Comparing methods with experiment: volume

C2H3N5O2 (P212121): calculated: rVV10 9.515 Å³/atom; r²SCAN+rVV10 9.21 Å³/atom; DFT-LDA 8.81 Å³/atom | experiment: 9.82 Å³/atom (293 K, diffraction)
Ca(ClO2)2 (Ccce): calculated: r²SCAN+rVV10 14 Å³/atom; r2SCAN meta-GGA 14.67 Å³/atom; HSE06+D3 15.01 Å³/atom; PET-MAD-S 1.6+D3(BJ) (machine-learned potential) 14.16 Å³/atom; rVV10 14.56 Å³/atom | experiment: 14.84 Å³/atom (293 K, diffraction)
Al8C3N4 (R3m): calculated: r2SCAN meta-GGA 10.95 Å³/atom | experiment: 10.93 Å³/atom (diffraction)
C8H10O4 (P-1): calculated: r²SCAN+rVV10 8.68 Å³/atom | experiment: 9.33 Å³/atom (293 K, diffraction); 9.64 Å³/atom (213 K, diffraction); 8.81 Å³/atom (100 K, diffraction); 9.46 Å³/atom (213 K, diffraction)
C24H16O4 (C2): calculated: r²SCAN+rVV10 8.99 Å³/atom | experiment: 9.65 Å³/atom (296 K, diffraction)
pekovite (SrSi2B2O8): calculated: r²SCAN+rVV10 10.93 Å³/atom; r2SCAN meta-GGA 11.12 Å³/atom | experiment: 11.08 Å³/atom (diffraction)
corundum-type Ti2O3 (R-3c): calculated: DFT (PBEsol) 10.19 Å³/atom; DFT (PBE) 10.54 Å³/atom; r2SCAN meta-GGA 10.31 Å³/atom; PBE0 10.54 Å³/atom; HSE06 hybrid DFT 10.31 Å³/atom | experiment: 10.53 Å³/atom (diffraction); 10.44 Å³/atom (diffraction)
takedaite (Ca3(BO3)2): calculated: r²SCAN+rVV10 11.33 Å³/atom; PBE0 11.61 Å³/atom; r²SCAN0 11.37 Å³/atom; r2SCAN meta-GGA 11.49 Å³/atom; r²SCANh 11.45 Å³/atom | experiment: 11.60 Å³/atom (diffraction); 11.59 Å³/atom (diffraction)
C6H14N4S2 (P-1): calculated: r²SCAN+rVV10 9.95 Å³/atom | experiment: 10.35 Å³/atom (123 K, diffraction)
hexagonal Mg3BN3: calculated: r2SCAN meta-GGA 12.37 Å³/atom; PBE0 12.37 Å³/atom; DFT (PBE) 12.68 Å³/atom; HSE06 hybrid DFT 12.37 Å³/atom; DFT-LDA 11.99 Å³/atom | experiment: 12.46 Å³/atom (diffraction)
C26H18N4Ni (Cmc21): calculated: r²SCAN+rVV10 9.03 Å³/atom; DFT-LDA 8.536 Å³/atom; rVV10 9.195 Å³/atom | experiment: 9.38 Å³/atom (150 K, diffraction)
Na2CuP2O7 (P21/c): calculated: r²SCAN+U 12.54 Å³/atom; r2SCAN meta-GGA 12.54 Å³/atom | experiment: 12.65 Å³/atom (diffraction)